Calculated properties

monoclinic HfTaMoSi6 [No. 3] (+3.6% isotropic strain within the (100) plane) was studied in DFT-PBE, where its calculated band-gap energy equals 0.00 eV. trigonal ordered Cd0.5Zn0.5Se [No. 156] was studied in DFT-PBEsol, where its calculated band-gap energy equals 0.64 eV. In experiments on Cd0.5Zn0.5Se (alloy, F-43m), the band gap is 2.1 eV (experimental value quoted from Adachi's 2009 compilation). Within SCAN, TlSe-type thallium monosulfide (in the TlSe lattice) is found to have a calculated band-gap energy of 0.75 eV. Experiment gives unstrained TlS (I4/mcm) a band gap of 0.9 eV. Mo2GaC MAX phase [No. 194] (-1.2% isotropic strain within the (11-20) plane) was studied in DFT-PBEsol, where its calculated band-gap energy equals 0.00 eV. In the lab, unstrained Mo2GaC (MAX phase, P63/mmc) shows a band gap of 0 eV (a metal, no gap). tetragonal CuMgO2 [No. 123] was studied in DFT-PBE, where its calculated band-gap energy equals 0.00 eV. tetragonal ordered Hf0.5Ti0.5N [No. 129] (in the HfScN2 lattice) was studied in DFT-r2SCAN, where its calculated band-gap energy equals 0.00 eV. Within DFT-PBEsol, tetragonal Sn2FeNbO6 [No. 123] is found to have a calculated band-gap energy of 0.00 eV. germanium-IV (under biaxial strain of -3% in the (111) plane, other dimensions fixed) was studied in DFT-r2SCAN, where its calculated band-gap energy equals 0.00 eV. Within PBE0@PBE, CdHgZn2S4 [Cm] (at 6 GPa) is found to have a calculated band-gap energy of 2.72 eV. Within GW (G₀W₀@PBE), Ga3P2As [P3m1] (-1.6% biaxial strain in the (0001) plane) is found to have a calculated band-gap energy of 1.70 eV. Within PBE+D3(BJ), monoclinic ordered Sn0.5Ge0.5STe [No. 6] (external pressure of 4.5 GPa) is found to have a calculated band-gap energy of 0.00 eV. Zn2STe [R3m] was studied in DFT-PBE, where its calculated band-gap energy equals 0.23 eV. In the lab, ZnS0.5Te0.5 (alloy) shows a band gap of 2.36 eV.